Within MACE-MPA-0 (machine-learned potential), FeAg in R-3m (+1.6% biaxial strain in the (10-10) plane) is found to have a cell volume per atom of 15 Å3/atom.
Within PET-OMat-S (machine-learned potential), Cs2SnClI5 in I4mm (at 1 GPa) is found to have a cell volume per atom of 43 Å3/atom.
ZnSiPAs in P3m1 was studied in PBE+D3, where its cell volume per atom equals 21 Å3/atom.
Within PET-OMAD-S (machine-learned potential), VW4Si10 in I4/mmm (+1% biaxial strain in the (100) plane) is found to have a cell volume per atom of 13 Å3/atom.
NiCd3 in Pm-3m was studied in DFT-r2SCAN, where its cell volume per atom equals 18 Å3/atom.
Within PET-OMat-S (machine-learned potential), Ga2NAs in P-4m2 is found to have a cell volume per atom of 17 Å3/atom.
GeSi2N4 in Cc (+1% biaxial strain in the (010) plane) was studied in GFN1-xTB (tight binding), where its cell volume per atom equals 11 Å3/atom.
Within PET-MAD-S 1.6 (machine-learned potential), In2AlAs3 in P3m1 is found to have a cell volume per atom of 26 Å3/atom.
ScSbSe3 in Immm was studied in DFT-PBE, where its cell volume per atom equals 26 Å3/atom.
As measured, Li2AuGa (F-43m) has a volume of 14.81 Å³/atom (diffraction). Within SevenNet-l3i5 (machine-learned potential), Li2AuGa in F-43m is found to have a cell volume per atom of 15 Å3/atom.
In the lab, unstrained AuCu (P4/mmm) shows a volume of 14.39 Å³/atom (diffraction). Within DFT-r2SCAN, L10 AuCu (-1% biaxial strain in the (001) plane) is found to have a cell volume per atom of 14 Å3/atom.
Ga3B3N5As in P3m1 (at 0.5 GPa) was studied in rev-vdW-DF2, where its cell volume per atom equals 10 Å3/atom.
As measured, CuScO2 (R-3m) has a volume of 12.75 Å³/atom (diffraction). delafossite CuScO2 in R-3m was studied in DFT-r2SCAN, where its cell volume per atom equals 13 Å3/atom.
TiTaC2 in R-3m (+1% uniaxial strain along [0001]) was studied in DFT-PBEsol, where its cell volume per atom equals 11 Å3/atom.
Within SevenNet-0 (machine-learned potential), Pd2MnNiO4 in P2/m is found to have a cell volume per atom of 12 Å3/atom.
Within DFT-r2SCAN, ordered TaSi0.5Ge0.5 in Pmm2 (+1% uniaxial strain along [010]) is found to have a cell volume per atom of 16 Å3/atom.
Lu2MnAlO6 in P4/mmm was studied in DFT (LDA), where its cell volume per atom equals 10 Å3/atom.
In experiments on unstrained Sr2RuO4 (I4/mmm), the volume is 13.60 Å³/atom (diffraction). K2NiF4-type Sr2RuO4 (-0.8% biaxial strain in the (001) plane) was studied in MACE-MPA-0 (machine-learned potential), where its cell volume per atom equals 14 Å3/atom.
Within DFT-r2SCAN, Pd2Ni2SiGe3 in Pm (+1.5% uniaxial strain along [100]) is found to have a cell volume per atom of 14 Å3/atom.
LaAlSe3 in I-4m2 was studied in DFT-PBEsol, where its cell volume per atom equals 29 Å3/atom.
Within CHGNet 0.3.0 (machine-learned potential), TiCo6Ge3Si3 in P3m1 (-2% biaxial strain in the (0001) plane) is found to have a cell volume per atom of 12 Å3/atom.
Within DFT (LDA), Hf2Nb3N5 in P-6m2 is found to have a cell volume per atom of 11 Å3/atom.
In the lab, unstrained ZrOS (P213) shows a volume of 15.40 Å³/atom (diffraction). Within DFT-r2SCAN, tetragonal ZrOS (-2.4% biaxial strain in the (110) plane) is found to have a cell volume per atom of 13 Å3/atom.
ordered Ge2.5Si0.5N4 in I-4 was studied in DFT-PBEsol, where its cell volume per atom equals 11 Å3/atom.